| Crystal | Symmetry | System | Functional | Remark | Result | lab value |
|---|---|---|---|---|---|---|
| uranium cobalt germanide (U<sub>2</sub>Co<sub>3</sub>Ge) | P6<sub>3</sub>/mmc, no. 194 | - | GGA-PBEsol | - | unit-cell edge length a 5.085 Å; lattice parameter c 7.515 Å; volumetric mass density 14.32 g cm⁻³; ⟨d<sub>NN</sub>⟩ 2.483 Å; mean U–neighbor distance (16 nearest neighbors) 2.919 Å | a = 5.203, c = 7.687 Å (polycrystal, powder X-ray diffraction) |
| BaYAgSSe<sub>2</sub> | Cmcm, no. 63 | bismuth at the selenium position, substitution level 1/12 | DD-r²SCANH | doubtful | calculated largest spacing between adjacent energy levels near the Fermi level 0.674 eV | - |
| strontium nitride (SrN<sub>6</sub>) | Fddd, no. 70 | (010) surface, 8.6 Å thin film | HSE | - | electron affinity χ 1.49 eV | - |
| tantalum niobium carbide (Ta<sub>3</sub>NbC) | C2/m, no. 12 | (110) surface, 9.4 Å thin film | HSE12s | - | calculated electronic band gap 0.00 eV | - |
| Pb4Sn2Se5Te | P3m1 | - | DD-PBE0 | - | calculated largest spacing between adjacent energy levels near the Fermi level 0.381 eV; calculated electronic gap between occupied and empty levels 0.381 eV | - |
| FePt3 | P4/mmm | Sn substituting for Fe, 1 in 8 | SevenNet-l3i5 (machine-learned potential) | - | substitution energy E<sub>sub</sub> -0.73 eV | - |
| cobalt aluminum silicide (Co<sub>3</sub>Al<sub>2</sub>Si) | P4/mmm, no. 123 | gallium at the aluminum position, substitution level 1/8 | PBEsol+DMFT | - | maximum PM-phase persistent d-shell moment 0.271 Bohr magnetons; largest equal-time local magnetic moment of any d shell 1.330 Bohr magnetons | - |
| Cu2ZnGeS2Te2 | Fmm2 | neutral Ge vacancy, 32-atom cell | GGA-PBEsol | - | DOS near E<sub>F</sub> (about ±0.4 eV) 0.360 states/eV per atom | - |
| KCaBrI<sub>2</sub> | P2<sub>1</sub>/m, no. 11 | - | PET-OMAD-S+D3(BJ) (machine-learned potential) | doubtful: it relaxed to a cell whose proportions differ from the given one's by over 8% | E<sub>form</sub> -1.97 eV per atom | - |
| Fe-In compound Fe<sub>3</sub>In | P6<sub>3</sub>/mmc, no. 194 | neutral vacancy on the indium sublattice, 24-atom cell, In-rich growth conditions | MS1 | doubtful: it includes the strain energy of another functional's geometry | formation energy 2.73 eV | - |
| scandium aluminum nitride (ScAl<sub>2</sub>N<sub>3</sub>) | P3m1, no. 156 | neutral vacancy on the aluminum sublattice (site 2 of 4), 48-atom simulation cell | HSE | doubtful | calculated largest spacing between adjacent energy levels near the Fermi level 1.562 eV | - |
| Ta2W3MoN6 | P3m1 | neutral Ta-on-Mo antisite, 48-atom cell, from the pure elements | GGA-PBEsol | - | formation energy -1.21 eV | - |
| yttrium tungsten nitride (YWN<sub>3</sub>) | P2<sub>1</sub>/m, no. 11 | strontium at the yttrium position, substitution level 1/8 | HSE | - | calculated electronic gap between occupied and empty levels 0.000 eV | - |
| Pt-Cu-Al compound PtCuAl<sub>3</sub> | P3m1, no. 156 | (11-20) surface, 8.4 Å thin film | GGA-PBEsol | - | calculated electronic band gap 0.00 eV | - |
| mercury zinc telluride (Hg<sub>3</sub>Zn<sub>4</sub>Te<sub>7</sub>) | Cm, no. 8 | - | EV93 | - | calculated largest spacing between adjacent energy levels near the Fermi level 0.638 eV; calculated electronic gap between occupied and empty levels 0.638 eV | - |
| SrPtGa3 | Cmcm | (100) surface, 6.3 Å film | GAM | - | calculated electronic band gap 0.00 eV | - |